Computed values

According to MACE-MPA-0 (machine-learned potential), ordered Ba1.5Sr0.5OI2 [Cm] has a volume of 36.2 Å³ per atom. At the PBE+D3 level, AlBNAs [P-6m2] (+0.5% biaxial strain in the (0001) plane) shows a volume of 15.8 Å³ per atom. At the GFN1-xTB (tight binding) level, ordered Sn0.75Si0.25 [P3m1] shows a volume of 30.8 Å³ per atom. According to DFT (PBEsol), ordered CsSn0.5Ge0.5Cl3 [P4/mmm] (at 8 GPa) has a volume of 25.6 Å³ per atom. According to PET-MAD-S 1.6 (machine-learned potential), LiSb2 [Cmcm] has a volume of 25.2 Å³ per atom. According to DFT (PBEsol), the Pt-Ag-Cu-Al compound PtAgCuAl [Pmmm] (at 9 GPa) has a volume of 13.5 Å³ per atom. According to DFT-LDA, PdSi [P213] has a volume of 13.8 Å³ per atom. Experiment gives PdSi (Pnma) a volume of 14.65 Å³/atom (diffraction). At the r2SCAN+rVV10 level, ordered In0.25Ga0.75Se0.75S0.25 [P3m1] shows a volume of 24.9 Å³ per atom. According to r2SCAN meta-GGA, Al6O (aluminum oxide) [R-3m] has a volume of 21.5 Å³ per atom. At the WC level, MoNiGe4 (molybdenum nickel germanide) [R-3m] shows a volume of 16.6 Å³ per atom. At the DFT (PBE) level, the Co-Ti compound CoTi [Pm-3m] shows a volume of 13.3 Å³ per atom. According to DFT (PBE), ordered Hg0.5Zn0.5Te [P3m1] (-0.75% biaxial strain in the (0001) plane) has a volume of 32.8 Å³ per atom. According to PET-OMat-S (machine-learned potential), GeSiN2O [Cm] (+1.5% biaxial strain in the (001) plane) has a volume of 13.4 Å³ per atom. According to r2SCAN meta-GGA, hcp elemental ruthenium [P63/mmc] has a volume of 13.5 Å³ per atom. In experiments on it, the volume is 13.57 Å³/atom (diffraction). At the DFT-LDA level, GeBi2Sb2S7 [P-3m1] shows a volume of 22.7 Å³ per atom. According to PBEsol+D3, MgGaAlSe4 (magnesium gallium aluminum selenide) [I-4] has a volume of 24.2 Å³ per atom. At the PET-OMat-S+D3(BJ) (machine-learned potential) level, Ti2NbVO8 [Cm] shows a volume of 12.7 Å³ per atom. According to DFT (PBE), ordered Cd0.25Hg0.25Zn0.5S [P3m1] has a volume of 23.3 Å³ per atom. According to PBE+D4, ordered InP0.5As0.25Sb0.25 [P-4m2] (at 2 GPa) has a volume of 27.8 Å³ per atom. According to DFT-LDA, face-centered cubic cobalt metal has a volume of 10.1 Å³ per atom. As measured, Co (Fm-3m) has a volume of 11.13 Å³/atom (diffraction). According to RPBE, Sr2Ti2Sb2OF2 [I4/mmm] (+0.5% biaxial strain in the (001) plane) has a volume of 21.0 Å³ per atom. According to CHGNet 0.3.0 (machine-learned potential), the Ag-Ni-Al compound AgNi2Al [F-43m] (at 12 GPa) has a volume of 12.3 Å³ per atom. According to MACE-MPA-0 (machine-learned potential), Zr5C2N3 [R-3m] has a volume of 12.5 Å³ per atom. At the PET-OMat-S+D3(BJ) (machine-learned potential) level, AgAuS (silver gold sulfide) [Cmcm] (+0.75% biaxial strain in the (001) plane) shows a volume of 19.8 Å³ per atom. According to DFT (PBEsol), Ni2InBi [P4mm] (at 8 GPa) has a volume of 16.2 Å³ per atom. According to r2SCAN meta-GGA, BaTaO3 (barium tantalum oxide) [Pm-3m] has a volume of 13.7 Å³ per atom. At the DFT (PBE) level, TaSi (tantalum silicide) [Cmmm] shows a volume of 15.9 Å³ per atom. At the DFT-LDA level, HgZn5Te6 (mercury zinc telluride) [Cm] shows a volume of 28.3 Å³ per atom. At the MACE-MPA-0 (machine-learned potential) level, magnesium zirconium trioxide [Pnma] shows a volume of 11.9 Å³ per atom. At the DFT (PBEsol) level, RbRu4O8 [I4/m] (+1.2% biaxial strain in the (001) plane) shows a volume of 12.0 Å³ per atom. At the MACE-MPA-0 (machine-learned potential) level, Hf3CN2 [I4/mmm] shows a volume of 11.8 Å³ per atom. According to EAM (force field), the Ta-Ni compound TaNi2 [I4/mmm] (remark: doubtful: it relaxed to a cell whose proportions differ from the given one's by over 8%) has a volume of 12.7 Å³ per atom. When TaNi2 (I4/mmm) is measured, the volume is 13.11 Å³/atom (diffraction).